Simulation summary

Formula	Symmetry	Case	Theory	Calculated bandgap energy [eV]	measured
Ti3W3Al2(10-10)	R32	6.1 Å film	hybrid DFT (HSE06)	0.00	-
LaVO4	P4/nbm	(100) surface, 11.5 Å film	HISS	5.15	bulk LaVO4 (monoclinic monazite, P21/c): band gap = 3.5 eV (powder)
Pt2PdIn4	-	(10-11) thin film, about 7 Å thick (on the ordered crystal's own axes)	hybrid DFT (HSE06)	0.00	-
Hf3Co2NiSi3(11-20)	P3m1	7.9 Å film	DFT (r2SCAN)	0.00	-